{"compound": "YLuBiO2", "space_group": "Cmmm, #65", "system": "1 + 1 superlattice", "method": "mBEEF", "average DOS within approximately ±0.4 eV of the Fermi level [states/eV per atom]": 0.111}
{"compound": "TiNbFe3Pt3", "space_group": "Pmmm", "system": "2 + 2 superlattice", "method": "MACE-MPA-0 (machine-learned potential)", "E_f [eV/atom]": -0.46}
{"compound": "Nb2S3", "space_group": "P21/m, #11", "method": "PBEsol", "E_f [eV/atom]": -1.21}
{"compound": "ordered GaTe0.25Se0.25S0.5", "space_group": "P3m1, #156", "system": "2 + 2 superlattice", "method": "r2SCAN+D3(BJ)", "V/N [Å3/atom]": 24.4}
{"compound": "MoWIrCo", "space_group": "P4/mmm", "system": "2 + 2 superlattice", "method": "PBEsol", "E_f [eV/atom]": -0.14}
{"compound": "ordered PbS0.25Se0.25Te0.5", "space_group": "R-3m, #166", "method": "r2SCAN", "E_f [eV/atom]": -0.58}
{"compound": "Cr2B3", "space_group": "Cmcm, #63", "method": "optPBE-vdW", "calculated bandgap [eV]": 0.00}
{"compound": "ScTe", "space_group": "P63/mmc", "method": "LDA", "V/N [Å3/atom]": 23.8, "experiment": "volume = 24.71 Å³/atom (293 K, diffraction)"}